Simulation summary

formula  space group  method  remark  result  lab value
SiSe2  Pa-3  r2SCAN+D3(BJ)  -  average volume per atom 19.1 Å³ per atom  SiSe2 (Ibam): volume = 28.28 Å³/atom (diffraction)
YAlO3  Imma, no. 74  vdW-DF3-opt1  without LO-TO splitting  highest-frequency Γ mode without LO–TO splitting 763 cm⁻¹  -